Calculated properties

With r2SCAN+rVV10, we obtain for α-lithium iodate an atomic volume of 12.9 Å³ per atom. Experimentally, LiIO3 (P63) has a volume of 13.44 Å³/atom (diffraction).

With DFT (r2SCAN), we obtain for Cr3Si-type Nb₃Sb a formation energy of -0.36 eV/atom.

With VASP (HSE06, coarse mesh), we obtain for the system GaIn₃As₄ a radiative B coefficient of 0.425 10⁻¹⁰ cm³/s, a direct electron Auger coefficient Cn (log10) of -27.88 cm⁶/s and a height of the lowest X or L conduction-band minimum of 0.623 eV.

Calculations on KLaNaO₅Ta (space group P4/nmm) with DFT (r2SCAN) yield a ρ_calc of 5.51 g/cc, an energy above the convex hull of competing phases of -22 meV per atom and an E_coh of 6.11 eV/atom.

With r2SCAN+rVV10, we obtain for the (311) surface of rock-salt VH (space group Fm-3m) a surface energy of 2.07 J/m2.

Calculations on AlNi₂Zr (space group P6₃/mmc) (spin polarization neglected) with DFT (r2SCAN) yield a formation energy of -0.61 eV/atom.

Calculations on UCoBi2 (space group P4/nmm) with DFT (r2SCAN) yield a calculated band gap of 0.00 eV.

With DFT (r2SCAN), we obtain for Ru2FeSi (space group Fm-3m) a largest site-resolved magnetic moment of 3.21 μB, a volume magnetization μ0M of 0.94 T, a spin polarization ratio at the Fermi energy (absolute value) of 80 % and an energetic preference for ferromagnetism over the lowest-lying alternative ordering of 107 meV per magnetic atom. Experiment gives it an ordered moment of 3.7 μB (Heusler, L21/B2, for Fe, 4.2 K).

Calculations on KLiO2 (space group P63/mmc) with DFT (r2SCAN) yield a magnetization M of 0.00 μB/atom.

With DFT (r2SCAN), we obtain for LiCl·H₂O (space group Cmcm) an atomic volume of 11.1 Å³ per atom. In experiments on it, the volume is 11.10 Å³/atom (diffraction).

With DFT (r2SCAN), we obtain for the (0001) surface of CsZr2Te3 (space group P-6m2) a work function of 1.83 eV.

With r2SCAN+rVV10, we obtain for BaGaSi (space group P-6m2) a calculated band gap of 0.00 eV.

With DFT (r2SCAN), we obtain for ScInSe2 (space group R-3m) a magnetization M of 0.00 μB/atom.

Calculations on CuI:Li (N_Li = 10^17.9 cm⁻³, T_growth = 150 °C, anion share = 0.75) with VASP (PBEsol with hybrid band edges) yield a log10 of the free hole concentration p in cm⁻³ of 18.41, an acceptor transition level relative to the VBM of 0.150 eV and a compensating charge density (log10 of the value in cm⁻³) of 15.58.

Calculations on CaGe₃Th (space group Immm) with DFT (r2SCAN) yield a magnetization M of 0.00 μB/atom.

Calculations on Al₃BO₆ (space group P2₁) with DFT (LDA) yield an atomic volume of 8.1 Å³ per atom.

Calculations on the tellurium–indium defect in 4-micron-thick silicon with a doping level of 1e15/cm³ with VASP (PBE, full mesh) yield a VBM-referenced energy of the first level of 0.867 eV, an EC − ET of the last level of 0.287 eV and a log10 of the dark current per unit area of -20.2 A/cm².

Calculations on Ca₂NbNdO₆ (space group R3) with DFT (r2SCAN) (remark: 4f moments left out) yield a magnetization M of 0.00 μB/atom.

Calculations on Bi₃Ni(001) (space group Pnma) (spin polarization neglected) with r2SCAN+rVV10 yield a surface energy of 0.30 J/m2.

With r2SCAN+rVV10, we obtain for the (101) surface of Mo2N (space group I41/amd) a work function of 3.96 eV. When Mo2N (phase not stated) is measured, the work function is 5.33 eV.

With hybrid DFT (HSE06), we obtain for lone Zr in HfO2, 2 nm on 1.25 nm of SiO2 an E_bind of 0.000 eV.

With DFT (r2SCAN), we obtain for Pt2I3Cl (space group P21) an atomic volume of 33.1 Å³ per atom.

Calculations on an O self-interstitial (Oᵢ) in GdNaO₂ (space group I4₁/amd) with DFT (r2SCAN) yield a binding energy of an extra oxygen atom to the host lattice of -0.56 eV, a relaxation volume of one O interstitial of 8.7 Å3 and a net cell magnetic moment change ΔM for one added O atom of 0.00 μB.

Calculations on BaI₄Li₂(111) (space group P4/nbm) with r2SCAN+rVV10 yield a surface energy of 0.23 J/m2.

With hybrid DFT (HSE06), we obtain for Ac₂O₄Zn (space group I4/mmm) a calculated min. direct gap of 2.75 eV.

With a learned potential, on a structure that the potential relaxed and DFT didn't, we obtain for CdCu₂MnO₆ (space group C2/m) a volume after relaxation with a machine-learning interatomic potential instead of DFT of 11.47 Å³ per atom, a MLIP formation energy (MLIP-relaxed structure, no DFT relaxation) of -0.995 eV/atom and a ML-potential decomposition energy (negative if stable, structure relaxed by the potential and not by DFT) of 160 meV per atom.

With DFT-PBEsol, we obtain for the (111) surface of diamond strained by −2% and fully terminated with equal numbers of chlorine, fluorine and hydrogen atoms a grafting energy of 0.919 eV per site.

With VASP (PBE), we obtain for 10 µm of 4H-GaN, doped to 1e16 cm⁻³ an electrical breakdown voltage of 1220 V, a log10 of the tunneling current at the breakdown voltage of 0.169 A/cm², an electron drift velocity vd at breakdown of 0.958 10⁷ cm/s and an Eth,h of 2.98 eV.

Calculations on the (10-14) surface of Ba2CdB6O12 (space group R-3) with r2SCAN+rVV10 yield a surface energy of 0.75 J/m2.

With r2SCAN+rVV10, we obtain for TiMoN2 (space group R-3m) a formation energy of -1.16 eV/atom.

Calculations on AgAsRa (space group P4/nmm) with r2SCAN+rVV10 yield a ρ_calc of 7.92 g/cc, an E_coh of 3.35 eV/atom and a density of states at the Fermi level of 0.017 per eV per atom.

With r2SCAN+D4, we obtain for zinc phosphorus trisulfide (space group C2/m) an atomic volume of 19.9 Å³ per atom.